NiAs-type CoSb (P63/mmc) by AM05 -> cell volume per atom 16 Å³ per atom [measured: volume = 17.03 Å³/atom (diffraction)]
trigonal Pb₃SiGe₄ (P3m1, no. 156) by PBEsol -> cell volume per atom 29 Å³ per atom